ordered Sn0.25Si0.75(11-20) surface (P3m1), 6.0 Å thick hydrogen-passivated film by HSEsol -> E_vac − E_VBM 5.50 eV
Na2CuF4 (P2_1/c) by GGA-PBEsol -> volume 12.3 Å³/atom; vs lab value: volume = 12.26 Å³/atom (diffraction)
Ti4AlC2Sb (P-6m2), Ge(Al) center, substituted fraction x = 1/4 by GGA-PBE -> density of electronic states g(E) within roughly 0.4 eV on either side of the Fermi level 0.499 states/eV per atom
TiCuAl2 (P4/mmm) by GGA-PBEsol -> density of electronic states g(E) within roughly 0.2 eV on either side of the Fermi level 0.550 states/eV per atom, average band velocity magnitude at EF 3.761 10⁵ m/s
Ga2Al2PAs3 (P-4m2), C(P) center, substituted fraction x = 1/4 by r²SCAN -> cell parameter a 3.921 Å, c 11.16 Å, mean dopant–neighbour distance over the 4 closest atoms 2.015 Å, change in cell volume per atom -3.412 %
MgScGe2(010) surface (Amm2), film thickness 8.1 Å by GGA-PBEsol -> density of electronic states g(E) within roughly 0.2 eV on either side of the Fermi level 0.564 states/eV per atom
NaTlSb2Te4 (P-1), Va(Sb)⁰ center, supercell size: 32 atoms, reference: pure elements by MACE-MPA-0 (machine-learned potential) -> defect formation enthalpy ΔHf 1.35 eV
CdAl2S4 (I4_1/amd), In(Cd) center, substituted fraction x = 1/4 by GGA-PBEsol (remark: doubtful) -> substitutional energy 1.26 eV
Sn2BiNbO6 (R3), two-dimensional structure, layer count 2 by r²SCAN+rVV10 (remark: doubtful) -> EA 3.24 eV
ordered SnS1.5Se0.5 (C2/m), two-dimensional structure, 1L by PET-MAD-S 1.6+D3(BJ) (machine-learned potential) -> cleavage energy 0.29 J m-2
SnSi3O8 (Immm) by r²SCAN (remark: doubtful) -> formation energy referenced to the P42/mnm phases of SnO2 and SiO2 131 meV/atom
SnGe2SeTe2 (Cm), (010) surface, 8.3 Å film by PW91 -> EA 4.07 eV
GeTe, thin (100)-oriented layer, ~12 Å thick, outermost Ge replaced by Cd by DFT-LDA -> density of electronic states g(E) within roughly 0.2 eV on either side of the Fermi level 0.295 states/eV per atom
zinc-blende AlP by GW (G₀W₀@PBE) -> calculated band gap 2.27 eV; vs lab value: band gap = 2.45 eV (300 K, indirect)
ordered PbS0.5Te0.5(11-20) surface (P3m1), film thickness 6.5 Å by GGA-PBEsol -> surface energy σ 0.46 J m-2
TaNbN2 (P-6m2), (11-20) surface, 6.0 Å film by GGA-PBE -> surface energy σ 2.45 J m-2
WNb3 (Pmmm), Ta(Nb) center (site 1 of 3), biaxial ε∥ = -0.8% in (100) ({110} in cubic indices), 16.7% Ta by GGA-PBE -> density of electronic states g(E) within roughly 0.4 eV on either side of the Fermi level 1.022 states/eV per atom
Sn6Ge3Si5 (Cm) by GGA-PBEsol -> density of electronic states g(E) within roughly 0.4 eV on either side of the Fermi level 0.108 states/eV per atom
ZrNb3C4(11-20) surface (R-3m), film thickness 6.4 Å by GGA-PBEsol -> work function 3.87 eV
In2Ga2TeS3 (R3m) by PBE+D3(BJ) -> E_f -0.46 eV atom⁻¹
SnGeSiN4 (Pm), C substituting for N (site 8 of 8), 12.5% C by GGA-PBE -> total spin magnetic moment of the cell 1 μB, largest local magnetic moment (spin contribution) 0.371 μB
RuCuAl(110) surface (F-43m), film thickness 4.0 Å by PW91 (remark: doubtful: it includes the strain energy of another functional's geometry) -> surface energy σ 1.17 J m-2
ordered Sn0.5Ge0.25Si0.25 (R3m) by PET-OMAD-S (machine-learned potential) -> volume 27.7 Å³/atom
HfW(100) surface (Cmmm), film thickness 10.0 Å by DFT-LDA (remark: doubtful: it includes the strain energy of another functional's geometry) -> surface energy σ 2.65 J m-2
Ru2NiPt3Al6 (Cm) by GGA-PBEsol -> volume 13.4 Å³/atom
CoAgAs4(010) surface (P2_1/c), film thickness 12.0 Å by GGA-PBE -> density of electronic states g(E) within roughly 0.2 eV on either side of the Fermi level 0.370 states/eV per atom
Mg3STe2(11-20) surface (P3m1), film thickness 4.4 Å by GGA-PBEsol -> E_vac − E_VBM 5.80 eV
matlockite-type SrFBr (P4/nmm), (100) surface, 10.5 Å film by HSE06@PBE -> E_vac − E_VBM 6.64 eV
Ca3MgTe8 (R-3) by GGA-PBE (remark: doubtful) -> direction-averaged hole mass mh (harmonic mean) 1.334 mₑ
Al3FeCo2Ni2 (I4mm) by GGA-PBEsol -> density ρ 6.761 g/cm^3, average nearest-neighbor distance 2.437 Å, cell parameter a 4.047 Å, c 11.16 Å, mean bond length at the Fe site for 14-fold coordination 2.609 Å, mean bond length at the Al site for 14-fold coordination 2.625 Å
Na5Cl3Br2 (C2/m), (100) surface, 18.2 Å film by GGA-PBEsol -> average nearest-neighbor distance 2.783 Å, film thickness t from the outermost nuclear positions 17.57 Å, shortest interatomic distance 2.663 Å
CdScInO4(11-20) surface (R3m), film thickness 7.0 Å by GGA-PBE -> E_vac − E_VBM 5.63 eV